At the DFT (PBEsol) level, a (110) slab of NiFe in P4/mmm, #123 (film thickness 6.9 Å) shows a calculated bandgap of 0.00 eV.
According to DFT-LDA, a (010) slab of Sc2InY2N5 in Immm, #71 (film thickness 4.7 Å) has a calculated bandgap of 0.97 eV.
At the GLLB-SC level, SnGeSSe in R3m, #160 shows a calculated bandgap of 0.64 eV.
According to LDA (VWN), BaSrBi6 in P4/mmm, #123 has a calculated bandgap of 0.00 eV.
According to DFT (PBEsol), a (10-10) slab of AuCuIn2 in P-3m1, #164 (film thickness 7.3 Å) has a calculated bandgap of 0.00 eV.
Measurements on bulk NbN (Fm-3m) find a band gap of 0 eV (a metal, no gap). At the rev-vdW-DF2 level, a (10-10) slab of anti-NiAs-type NbN (film thickness 5.1 Å) shows a calculated bandgap of 0.00 eV.
Experiment gives bulk SiO2 (α-quartz, P3121) a band gap of 8.9 eV. At the HSE06@PBE level, a (001) slab of alpha-cristobalite SiO2 (film thickness 8.8 Å) shows a calculated bandgap of 5.54 eV.
Experimentally, GeBi2Te4 (R-3m) has a band gap of 0.2 eV (0 K). At the PW91 level, GeBi2Te4 in R-3m shows a calculated bandgap of 0.52 eV.
At the HSE06 hybrid DFT level, GeSi3C4 in P-43m, #215 shows a calculated bandgap of 2.44 eV.
In experiments on bulk CsCl (CsCl type, Pm-3m), the band gap is 8.3 eV (mostly low-temperature values). At the DFT (PBE) level, a (110) slab of rock-salt CsCl in Fm-3m, #225 (film thickness 17.5 Å) shows a calculated bandgap of 4.19 eV.
Measurements on Sb2Se3 (Pnma) find a band gap of 1.2 eV (orthorhombic, 0 K, approximate). According to HSE06@PBE, Sb2Se3 in Pnma has a calculated bandgap of 1.19 eV.
According to PBE+D3(BJ), a two-dimensional structure of ZrSn3Se8 in P-3m1, #164 (2 monolayers) has a calculated bandgap of 0.28 eV.
In experiments on YTaO4 (P2/c), the band gap is 5.1 eV (powder, absorption edge and luminescence excitation). According to HSE06@PBE, M'-YTaO4 in P2/c, #13 has a calculated bandgap of 5.95 eV.
At the GFN1-xTB (tight binding) level, SiGeC14 in Imm2, #44 shows a calculated bandgap of 3.15 eV.
According to HSE06@PBE, a (110) slab of SnGeO4 in I41md, #109 (film thickness 6.9 Å) has a calculated bandgap of 3.31 eV.
According to HSE06 hybrid DFT, CsSn2Cl5 in I4/mcm, #140 has a calculated bandgap of 3.88 eV.
Experiment gives bulk Bi2Te2Se (kawazulite, rhombohedral tetradymite-type, R-3m) a band gap of 0.3 eV (single crystal, 295 K, infrared reflectance with Kramers-Kronig analysis). According to DFT-LDA, a two-dimensional structure of Bi2Te2Se in R-3m, #166 (3 monolayers) has a calculated bandgap of 0.33 eV.
According to r2SCAN meta-GGA, zinc-blende FeN in F-43m, #216 has a calculated bandgap of 0.00 eV.
When Mg0.5Zn0.5O (alloy) is measured, the band gap is 4.5 eV (film, metastable solid solution). At the DFT (PBEsol) level, a (11-20) slab of MgZnO2 in R-3m, #166 (film thickness 4.5 Å) shows a calculated bandgap of 0.32 eV.
At the HSE06@PBE level, a (11-20) slab of Sn2GeSeTe2 in P3m1, #156 (film thickness 4.3 Å) shows a calculated bandgap of 1.33 eV.
At the HSE06@PBE level, a (11-20) slab of ZnSiN2 in R3m, #160 (film thickness 9.1 Å) shows a calculated bandgap of 2.58 eV.
At the HSE06 hybrid DFT level, BaCaRu2O6 in Fm-3m, #225 shows a calculated bandgap of 0.00 eV.
At the HSE06@PBE level, a (100) slab of Rb2S3 in Cmc21, #36 (film thickness 11.0 Å) shows a calculated bandgap of 2.49 eV.
As measured, SnO2 (phase not stated) has a band gap of 3.5 eV (before swift heavy ion irradiation). At the r2SCAN meta-GGA level, SnO2 in P3121, #152 shows a calculated bandgap of 2.25 eV.
Experimentally, CaTe (Fm-3m) has an optical gap of 4.1 eV. According to DFT (PBEsol), rock-salt CaTe in Fm-3m, #225 has a calculated bandgap of 1.37 eV.
According to DFT-LDA, a (110) film of In (about 13 Å thick, with Ag for the outermost In) has a calculated bandgap of 0.00 eV.
At the WC level, a (11-20) slab of AgAl in R-3m, #166 (film thickness 7.3 Å) shows a calculated bandgap of 0.00 eV.
At the HSE06 hybrid DFT level, a (11-20) slab of Al4P2AsSb in R3m, #160 (film thickness 4.1 Å) shows a calculated bandgap of 2.63 eV.
When Ga2O3 (R-3c) is measured, the band gap is 5.1 eV (α, corundum). According to rev-vdW-DF2, α-Ga2O3 has a calculated bandgap of 2.75 eV.
At the HSE06 hybrid DFT level, the (11-20) surface of YAlN2 in R-3m (9.6 Å film) shows a calculated bandgap of 2.43 eV.
According to DFT (PBEsol), the (001) surface of KNaTe in Pnma (4.6 Å film) has a calculated bandgap of 1.89 eV.
In the lab, bulk BAs (zincblende, F-43m) shows a band gap of 1.82 eV. According to HSE06@PBE, a sheet of BAs in P-6m2 (4 layers) has a calculated bandgap of 1.01 eV.